How well do first-principles methods describe α-P4S3 (Pnma)?

Bulk modulus. In the lab it is 5.9 GPa (α, 298 K, isothermal). Calculations give 11 GPa with r²SCAN+rVV10.

Volume. Measurements give 24.29 Å³/atom (diffraction). Calculations give 21.83 Å³/atom with DFT (LDA), 24.49 Å³/atom with r²SCAN+rVV10, 21.28 Å³/atom with revPBE+D3, 26.16 Å³/atom with SCAN, 27.03 Å³/atom with DFT-r2SCAN, 24.09 Å³/atom with rev-vdW-DF2, 34.55 Å³/atom with DFT-PBE, 24.52 Å³/atom with DFT-PBEsol, 31.45 Å³/atom with DFT-HSE06, 27.77 Å³/atom with vdW-DF2, 23.15 Å³/atom with PBE+D3, 26.37 Å³/atom with r²SCAN-L, 26.52 Å³/atom with LAK and 24.03 Å³/atom with optB86b-vdW.

Density. Experiment gives 2 g/cm³ (293 K), 2.03 g/cm³ (single crystal, direct density measurement) and 2.08 g/cm³ (from lattice constants, X-ray). Calculations give 2.13 g/cm³ with r²SCAN+rVV10.